According to mBEEF, Hf substituting for Zr in Zr2WGe2 (P4/mbm) (1 in 12) has a DOS near E_F (about ±0.4 eV) of 0.347 states/eV per atom.

At the r²SCAN+D3(BJ)-ATM level, Zr2VPdN (P4/mmm) (remark: doubtful: the cells may be in different spin or electronic states, so their differences needn't come from the stated change) shows a DOS near E_F (about ±0.4 eV) of 0.811 states/eV per atom.

According to HSE06, cubic NbV4In (#216) has a DOS near E_F (about ±0.4 eV) of 0.868 states/eV per atom.

According to r²SCAN, a neutral platinum antisite on the palladium site (PtPd) in rhombohedral Co3PtPd (#160) (35-atom simulation cell) has a DOS near E_F (about ±0.4 eV) of 0.898 states/eV per atom, a spin polarization P close to the Fermi level of -67.32 %, a total spin moment per cell of 44.55 Bohr magnetons and a largest single-site spin moment (m_max) of 2.110 Bohr magnetons.

At the optPBE-vdW level, monoclinic AuSn3 (#5) shows a DOS near E_F (about ±0.4 eV) of 0.452 states/eV per atom.

At the PBEsol level, a hafnium atom occupying a titanium lattice site (HfTi) (14-fold site) in tetragonal TiW (#139) (1/16 substitution) shows a DOS near E_F (about ±0.4 eV) of 1.315 states/eV per atom.

According to r²SCAN+rVV10, trigonal Co7NiCu4 (#156) has a DOS near E_F (about ±0.4 eV) of 0.688 states/eV per atom, a spin polarization P close to the Fermi level of -55.77 % and a largest single-site spin moment (m_max) of 1.846 Bohr magnetons.

At the r²SCAN level, triclinic HfNbTi2C4 (#2) shows a DOS near E_F (about ±0.4 eV) of 0.221 states/eV per atom.

According to vdW-DF-cx, a neutral palladium monovacancy (VPd) (8-fold site) in tetragonal MgY2Pd3Al4 (#115) (40-atom simulation cell) has a DOS near E_F (about ±0.4 eV) of 0.587 states/eV per atom.

At the HSE06 level, a neutral titanium antisite on the tellurium site (TiTe) in cubic Ti3Te (#223) (32-atom simulation cell) shows a DOS near E_F (about ±0.4 eV) of 1.008 states/eV per atom.

According to PBEsol, CaMn2Bi2 (P21/m) (remark: not the ground state) has a DOS near E_F (about ±0.4 eV) of 0.751 states/eV per atom, a spin polarization P close to the Fermi level of -22.44 %, a Voigt–Reuss–Hill shear modulus of 25.20 GPa, a Young's modulus E in the Hill approximation of 63.50 GPa, a largest single-site spin moment (m_max) of 3.498 Bohr magnetons and a ν (Hill average) of 0.260. When CaMn2Bi2 (trigonal CaAl2Si2-type, P-3m1) is measured, the ordered moment is 3.85 μB (for Mn, neutron diffraction).

According to r²SCAN, NaBa2Ta3O9 (P-3m1) has a DOS near E_F (about ±0.4 eV) of 0.196 states/eV per atom.

At the r²SCAN+SOC level, a neutral platinum monovacancy (VPt) (site 3 of 3) in orthorhombic Ti2RuPt5 (#55) (32-atom simulation cell) shows a DOS near E_F (about ±0.4 eV) of 0.520 states/eV per atom.

According to r²SCAN+SOC, a neutral chlorine monovacancy (VCl) in cubic Rb2TcCl6 (rubidium hexachlorotechnetate(IV)) (#225) (36-atom simulation cell) has a DOS near E_F (about ±0.4 eV) of 0.868 states/eV per atom.

At the PBEsol level, rhombohedral Sc4RuCu2Zn (#166) shows a DOS near E_F (about ±0.4 eV) of 0.694 states/eV per atom.

According to PBEsol, a neutral Ti-on-Mn antisite in TiMnRuSi (F-43m) (32-atom cell) has a DOS near E_F (about ±0.4 eV) of 0.867 states/eV per atom, a spin polarization P close to the Fermi level of -22.51 %, a total spin moment per cell of 2.454 Bohr magnetons and a largest single-site spin moment (m_max) of 0.394 Bohr magnetons.